CuAsSe [Pnma] was studied in r2SCAN meta-GGA, where its elastic shear modulus equals 26.9 GPa, its tensile modulus equals 71.5 GPa, its Poisson ratio (ν) equals 0.33, its ρ_calc equals 5.62 g/cm^3, its inverse volume compressibility equals 68.2 GPa and its universal elastic anisotropy (A_U) equals 0.93. As measured, CuAsSe (Pbcn) has a density of 5.5 g/cm³ (single crystal, measured density).
Within r2SCAN meta-GGA, Ga3Mg6La2 [No. 189] is found to have an elastic shear modulus of 24.4 GPa, a tensile modulus of 62.7 GPa, a Poisson ratio (ν) of 0.28, a ρ_calc of 3.93 g/cm^3, an inverse volume compressibility of 48.3 GPa and a universal elastic anisotropy (A_U) of 0.12.
Within r2SCAN meta-GGA, Ir3Te2Se6 [No. 148] is found to have an elastic shear modulus of 56.9 GPa, a tensile modulus of 140 GPa, a Poisson ratio (ν) of 0.23, a ρ_calc of 9.11 g/cm^3, an inverse volume compressibility of 85.2 GPa and a universal elastic anisotropy (A_U) of 0.32.
Zn5AuCu4 [No. 123] was studied in r2SCAN meta-GGA, where its elastic shear modulus equals 37.0 GPa, its tensile modulus equals 102 GPa, its Poisson ratio (ν) equals 0.37, its ρ_calc equals 9.88 g/cm^3, its inverse volume compressibility equals 135 GPa and its universal elastic anisotropy (A_U) equals 9.9.
Within r2SCAN meta-GGA, Fe2La3Si2N3 [No. 139] is found to have an elastic shear modulus of 68.8 GPa, a tensile modulus of 176 GPa, a Poisson ratio (ν) of 0.28, a ρ_calc of 6.42 g/cm^3, an inverse volume compressibility of 134 GPa and a universal elastic anisotropy (A_U) of 0.42.
PdLa [No. 63] was studied in r2SCAN meta-GGA, where its elastic shear modulus equals 17.6 GPa, its tensile modulus equals 48.6 GPa, its Poisson ratio (ν) equals 0.38, its ρ_calc equals 7.95 g/cm^3, its inverse volume compressibility equals 70.3 GPa and its universal elastic anisotropy (A_U) equals 0.57.
Ga4ZnPt3Ca2 [No. 115] was studied in r2SCAN meta-GGA, where its elastic shear modulus equals 24.2 GPa, its tensile modulus equals 67.2 GPa, its Poisson ratio (ν) equals 0.39, its ρ_calc equals 8.95 g/cm^3, its inverse volume compressibility equals 98.3 GPa and its universal elastic anisotropy (A_U) equals 0.22.
Pt6PdCa2SrB2 [No. 166] was studied in r2SCAN meta-GGA, where its elastic shear modulus equals 63.0 GPa, its tensile modulus equals 165 GPa, its Poisson ratio (ν) equals 0.31, its ρ_calc equals 12.1 g/cm^3, its inverse volume compressibility equals 142 GPa and its universal elastic anisotropy (A_U) equals 0.56.
Within r2SCAN meta-GGA, CaAsP2 [No. 2] is found to have an elastic shear modulus of 30.8 GPa, a tensile modulus of 77.2 GPa, a Poisson ratio (ν) of 0.25, a ρ_calc of 3.45 g/cm^3, an inverse volume compressibility of 51.5 GPa and a universal elastic anisotropy (A_U) of 2.4.
La8As4Se3S [No. 166] was studied in r2SCAN+rVV10, where its elastic shear modulus equals 42.5 GPa, its tensile modulus equals 107 GPa, its Poisson ratio (ν) equals 0.26, its ρ_calc equals 6.13 g/cm^3, its inverse volume compressibility equals 74.6 GPa and its universal elastic anisotropy (A_U) equals 1.4.
Within r2SCAN+rVV10, ZnSrSb [No. 12] is found to have an elastic shear modulus of 20.4 GPa, a tensile modulus of 52.9 GPa, a Poisson ratio (ν) of 0.29, a ρ_calc of 5.22 g/cm^3, an inverse volume compressibility of 42.0 GPa and a universal elastic anisotropy (A_U) of 1.6.
indium(III) selenide [No. 9] was studied in r2SCAN+rVV10, where its elastic shear modulus equals 14.8 GPa, its tensile modulus equals 37.7 GPa, its Poisson ratio (ν) equals 0.28, its ρ_calc equals 5.33 g/cm^3, its inverse volume compressibility equals 28.0 GPa and its universal elastic anisotropy (A_U) equals 1.5. In experiments on In2Se3 (P63/mmc), the density is 5.67 g/cm³. In experiments on In2Se3 (beta' (monoclinic, layered), C2/m), the bulk modulus is 41.7 GPa (powder, synchrotron XRD in diamond anvil cell).
Within r2SCAN meta-GGA, Mg2Pd3 [C2/m] is found to have an elastic shear modulus of 44.4 GPa, a tensile modulus of 118 GPa, a Poisson ratio (ν) of 0.33, a ρ_calc of 7.92 g/cm^3, an inverse volume compressibility of 119 GPa and a universal elastic anisotropy (A_U) of 2.0.
Within r2SCAN meta-GGA, TaRuRhGe [I-4m2] is found to have an elastic shear modulus of 66.7 GPa, a tensile modulus of 184 GPa, a Poisson ratio (ν) of 0.38, a ρ_calc of 12.9 g/cm^3, an inverse volume compressibility of 253 GPa and a universal elastic anisotropy (A_U) of 3.2.
zirconium trisulfide [No. 11] was studied in r2SCAN+rVV10, where its elastic shear modulus equals 26.1 GPa, its tensile modulus equals 65.0 GPa, its Poisson ratio (ν) equals 0.25, its ρ_calc equals 3.72 g/cm^3, its inverse volume compressibility equals 37.7 GPa and its universal elastic anisotropy (A_U) equals 2.3. Measurements on it find a density of 3.66 g/cm³ (monoclinic, 298 K).
Within r2SCAN meta-GGA, BaMg2Cu2 [C2/m] is found to have an elastic shear modulus of 18.5 GPa, a tensile modulus of 47.1 GPa, a Poisson ratio (ν) of 0.27, a ρ_calc of 4.21 g/cm^3, an inverse volume compressibility of 33.3 GPa and a universal elastic anisotropy (A_U) of 0.41.